Calculations on BiU2SbTe2 (P21/m) (2/2 SL) with PBEsol yield a volume per atom of 27 Å^3/atom.
With r²SCAN, we obtain for Hf2Ti2In intermetallic (Pmmm) (1/1 SL) a volume per atom of 20 Å^3/atom.
Calculations on CaSnO3 (Cmcm) with HSE06 yield a volume per atom of 12 Å^3/atom. When CaSnO3 (Pm-3m) is measured, the volume is 10.97 Å³/atom (diffraction).
Calculations on Ga2Al2WCrTi4 (P2/m) (2/2 SL) with PET-OMat-S (machine-learned potential) yield a volume per atom of 16 Å^3/atom.
With LDA, we obtain for PdAu intermetallic (R-3m) (4/4 SL) a volume per atom of 15 Å^3/atom.
Calculations on Ag4Si2TeSSe4 (Cm) (1/1 SL) with SevenNet-0+D3(BJ) (machine-learned potential) yield a volume per atom of 24 Å^3/atom.
Calculations on CoZnGe (Amm2) with MACE-MPA-0 (machine-learned potential) yield a volume per atom of 15 Å^3/atom.
Calculations on AuCu2S2 (I4/mmm) with MS0 yield a volume per atom of 17 Å^3/atom.
With r²SCAN, we obtain for Nb2Ru4TiAl intermetallic (P4/mmm) (2/2 SL) a volume per atom of 15 Å^3/atom.
Calculations on bismuth niobium oxide (BiNbO4) (P2/c) with r²SCAN yield a volume per atom of 13 Å^3/atom. When BiNbO4 (P-1) is measured, the volume is 13.55 Å³/atom (diffraction).
With r²SCAN, we obtain for CsCl-type RuSi (Pm-3m) a volume per atom of 12 Å^3/atom.
With rev-vdW-DF2, we obtain for Al2B2N3Sb (R3m) a volume per atom of 11 Å^3/atom.
Calculations on Ba2CaMgPb2 intermetallic (Pmc21) (1/1 SL) with PBEsol yield a volume per atom of 35 Å^3/atom.
With MS-PBEl, we obtain for Fe4Ni2AlGa (P-4m2) (1 + 1 superlattice) a volume per atom of 12 Å^3/atom.
With PBEsol, we obtain for hafnium zirconium oxide (HfZrO4) (Pm) (3/3 SL) a volume per atom of 11 Å^3/atom.
Calculations on LaCuHgAu intermetallic (C2/m) (2/2 SL) with r²SCAN yield a volume per atom of 23 Å^3/atom.